Simulation summary

monoclinic Sc₃AsS₃ (space group Cm)
functional: r2SCAN
volume: 28.9 Å³/atom

tetragonal Sn₄PbTe₅ (space group I4/m)
functional: PBEsol
volume: 31.4 Å³/atom

orthorhombic CdCoF₅ (space group Immm)
functional: HSE06
volume: 14.4 Å³/atom

magnesium monoxide
functional: LDA
volume: 9.1 Å³/atom
experiment: volume 9.34 Å³/atom (diffraction)